MoZnAl$_2$ in I4/mmm, no. 139 / r2SCAN meta-GGA / ρ$_{calc}$ 6.11 g/cc / E$_{compound}$ − E$_{competing}$ phases -20 meV atom⁻¹ / atomization energy per atom 3.87 eV/atom / total DOS at the Fermi energy 0.07 per eV per atom
boehmite (aluminium oxide hydroxide) in Cmc2$_1$, no. 36 / r2SCAN+rVV10 / V/N 7.9 Å³/atom; vs experimental value: volume = 8.16 Å³/atom (diffraction)
ScMgNb in P4/nmm, no. 129 / r2SCAN meta-GGA / ρ$_{calc}$ 4.14 g/cc / E$_{compound}$ − E$_{competing}$ phases 26 meV atom⁻¹ / atomization energy per atom 4.06 eV/atom / total DOS at the Fermi energy 0.70 per eV per atom
Ba3Pd7C2 in R-3m / r2SCAN meta-GGA / calculated band gap 0.00 eV
ordered InAs$_{0.25}$P$_{0.75}$ in I-42m, no. 121 / r2SCAN meta-GGA / net magnetic moment μ 0.00 μB per atom
Hg$_3$Te$_2$S(11-20) in P3m1, no. 156 / r2SCAN+rVV10 / surface energy σ 0.22 J m-2
HfSe$_2$S in P2$_1$/m, no. 11 / HSE06 hybrid DFT / calculated minimum vertical gap between the valence and conduction bands 1.27 eV
Mn$_4$FeGe$_3$ in P-31m, no. 162 / r2SCAN meta-GGA / net magnetic moment μ 1.88 μB per atom; vs experimental value: Mn0.8Fe0.2Ge0.6 (alloy, P63/mcm): saturation moment per atom = 1.312 μB (Sucksmith balance)
rock-salt calcium monosulfide in Fm-3m, no. 225 / r2SCAN meta-GGA / rigidity modulus 43 GPa / Young's modulus of elasticity 105 GPa
CrVS3 in P21/m / r2SCAN meta-GGA / formation energy -1.13 eV/atom
Co$_4$ZnSi$_3$ in R3, no. 146 / r2SCAN meta-GGA / ρ$_{calc}$ 7.29 g/cc / E$_{compound}$ − E$_{competing}$ phases 31 meV atom⁻¹ / atomization energy per atom 4.64 eV/atom / total DOS at the Fermi energy 0.21 per eV per atom
MnCoAl5 in P4/mmm / DFT (PBEsol) / max. atomic moment 2.69 μB / J$_s$ 0.33 T / abs(P(E$_F$)) 27 % / energy by which FM order is favored over the best competing order 30 meV per magnetic atom
ZnInAlO4 in Cmcm / r2SCAN meta-GGA / rigidity modulus 70 GPa / Young's modulus of elasticity 185 GPa
Eu2HoTaO6 in P21/c / r2SCAN meta-GGA (remark: 4f moments left out) / max. atomic moment 6.68 μB / J$_s$ 0.00 T / energy by which FM order is favored over the best competing order -2 meV per magnetic atom
BaMg$_2$O$_3$ in Cmc2$_1$, no. 36 / r2SCAN meta-GGA / B$_0$ 94 GPa
CaSc$_2$Te$_4$ in P2/m, no. 10 / r2SCAN+rVV10 / rigidity modulus 26 GPa / Young's modulus of elasticity 64 GPa
MgBeSi2P4 in I-4, (110) surface / r2SCAN+rVV10 / surface energy σ 1.10 J m-2
Sr$_9$Ag$_2$Cd$_4$O$_{14}$ in C2/m, no. 12 / HSE06 hybrid DFT / V/N 17.1 Å³/atom
Sc$_5$O$_6$(131) in C2/m, no. 12 / r2SCAN meta-GGA / surface energy σ 1.15 J m-2
EuSnI4 in P2/m / r2SCAN meta-GGA (remark: the magnetic order is undecided) / max. atomic moment 6.92 μB / J$_s$ 0.30 T / energy by which FM order is favored over the best competing order 0.0 meV per magnetic atom
LaCrSe$_3$ in Pnma, no. 62 / r2SCAN meta-GGA / ρ$_{calc}$ 6.23 g/cc / E$_{compound}$ − E$_{competing}$ phases -13 meV atom⁻¹ / atomization energy per atom 4.60 eV/atom
RbSeS$_4$ in P-1, no. 2 / r2SCAN+rVV10 / net magnetic moment μ 0.00 μB per atom
elpasolite cesium sodium yttrium fluoride in Fm-3m, no. 225 / r2SCAN+rVV10 / ρ$_{calc}$ 4.55 g/cc / E$_{compound}$ − E$_{competing}$ phases -28 meV atom⁻¹ / atomization energy per atom 4.89 eV/atom
arsenopyrite-type RuSbTe in P2$_1$/c, no. 14 / r2SCAN+rVV10 / net magnetic moment μ 0.00 μB per atom
CeNiGa6 in P4/mmm, (100) surface / r2SCAN meta-GGA / surface energy σ 1.06 J m-2
G-phase Ta6Fe16Si7 in Fm-3m / r2SCAN+DMFT at 600 K with a fixed double counting, paramagnetic / DMFT spectral gap in the paramagnetic state 0.0 eV / ratio of the DMFT effective mass to the band mass 1.42 / DMFT-calculated electronic heat capacity coefficient per f.u. 73.3 mJ/(mol K²) / instantaneous local moment (DFT+DMFT) 1.756 μB / long-lived local magnetic moment (DMFT) 0.38 μB
Ba$_4$N$_2$HBr in R-3m, no. 166 / r2SCAN meta-GGA / B$_0$ 38 GPa
ordered Sn$_{0.5}$Ge$_{0.5}$O$_2$ in P-42$_1$m, no. 113 / HSE06 hybrid DFT / calculated minimum vertical gap between the valence and conduction bands 2.99 eV
Fe$_4$Ni$_5$ in I4/mmm, no. 139 / PBEsol+DMFT at 600 K with a fixed double counting, paramagnetic / DMFT spectral gap in the paramagnetic state 0.0 eV / largest equal-time local moment along one axis in DMFT 2.61 μB / max. long-lived local moment m$_z$ (DMFT, PM phase) 2.26 μB
yttrium(II) oxide (YO) in R-3m, no. 166 / r2SCAN meta-GGA / rigidity modulus 52.1 GPa / Young's modulus of elasticity 135 GPa
B-Ta2O5 in C2/c / r2SCAN meta-GGA / B$_0$ 139 GPa
Ca$_2$PbSnTe$_4$ in R-3m, no. 166, light: 520, lifetime: 1, gap: HSE06, bands: semilocal / a photovoltaic cell's simulation (drift-diffusion, with HSE06's gap and AMSET on r2SCAN's bands) / PCE under a 520 nm laser 25.9 % / PV cell open circuit voltage under laser light (λ = 520 nm) 0.78 V / zero-bias spectral responsivity (SR) at a laser wavelength of 520 nm 417 mA/W / fill factor under 520 nm laser illumination 80 %